Calculated properties

Q: What does DFT (r2SCAN) give for MoW2SiC4 (space group #156)?
A: The density of states within about 0.2 eV of the Fermi energy is 0.465 states/eV per atom.

Q: What does DFT (PBEsol) give for the Sr-Mg-In compound Sr3MgIn2 (space group #123) (remark: without LO-TO splitting)?
A: The highest-frequency Γ mode without LO–TO splitting is 159 cm-1.

Q: What does DFT (r2SCAN) give for PdCu4 (space group I4/m) (+1.5% uniaxial strain along [001])?
A: The theoretical energy gap is 0.00 eV.

Task: estimate the DFT (r2SCAN) result for the Ba-Au-In compound BaAuIn3 (space group #107) (biaxial ε_∥ = -1%, (110) plane).
Answer: frequency of the lowest Γ-point optical mode (negative values denote imaginary frequencies) 43.98 cm-1

Task: estimate the PET-OMat-S (machine-learned potential) result for Ga5As4P (space group Imm2).
Answer: bulk modulus B_0 63 GPa

Q: What does DFT (PBEsol) give for TaP (tantalum phosphide) (space group #109) (biaxial ε_∥ = +0.8%, (001) plane) (remark: without LO-TO splitting)?
A: The highest-frequency Γ mode without LO–TO splitting is 406 cm-1.
As measured, unstrained TaP (I41md) has a highest zone-centre phonon of 411 cm⁻¹ (single crystal, Raman at room temperature).

Q: What does hybrid DFT (HSE06) give for CoCN2 (space group #194) (remark: doubtful: a missing or small moment may come from starting with too little spin, or none)?
A: The heat of formation is 0.29 eV atom⁻¹.

Q: What does DFT (r2SCAN) give for Al2Ga5P3Sb4 (space group #160) (biaxial ε_∥ = +1.5%, (0001) plane)?
A: The cell parameter a is 4.204 Å, the cell parameter along the c axis is 70.60 Å, the mass density is 4.529 g/cm^3, the mean nearest-neighbor separation is 2.493 Å, the shortest Ga–neighbor distance in the first coordination shell is 2.373 Å and the longest Ga–X distance (X = first-shell neighbor) is 2.655 Å.

Task: estimate the DFT (r2SCAN) result for InZr3 (space group I4/mmm).
Answer: electrical resistivity at 300 K 42.9 μΩ cm

Q: What does hybrid DFT (HSE06) give for KRbAuBr3I (space group Pm)?
A: The frequency of the lowest Γ-point optical mode (negative values denote imaginary frequencies) is 35.97 cm-1.

Q: What does DFT (PBEsol) give for InHgPTe (space group #160) (biaxial ε_∥ = +3%, (10-10) plane) (remark: without LO-TO splitting)?
A: The highest-frequency Γ mode without LO–TO splitting is 280 cm-1.

Q: What does SevenNet-0 (machine-learned potential) give for In2Te3 (indium telluride) (space group #11)?
A: The frequency of the lowest Γ-point optical mode (negative values denote imaginary frequencies) is 19.55 cm-1.

Task: estimate the vdW-DF-C09 result for AlRhF6 (aluminum rhodium fluoride) (space group #148) (+3% [1-100] uniaxial strain).
Answer: V/N 10.8 Å3/atom

Q: What does HSE06+D3(BJ) give for NbOCl2Br (space group #12) (pressure: 2 GPa) (remark: without LO-TO splitting)?
A: The highest-frequency Γ mode without LO–TO splitting is 429 cm-1.

Task: estimate the PBEsol+SOC result for the Mn-Pd compound Mn4Pd (space group #139) (remark: not the ground state).
Answer: density of states within about 0.2 eV of the Fermi energy 1.343 states/eV per atom, largest atomic spin magnetic moment 1.407 μ_B and maximum absolute local orbital moment 0.021 μ_B

Task: estimate the SOGGA result for Ni6Ge2Si (space group #174).
Answer: density of states within about 0.2 eV of the Fermi energy 0.389 states/eV per atom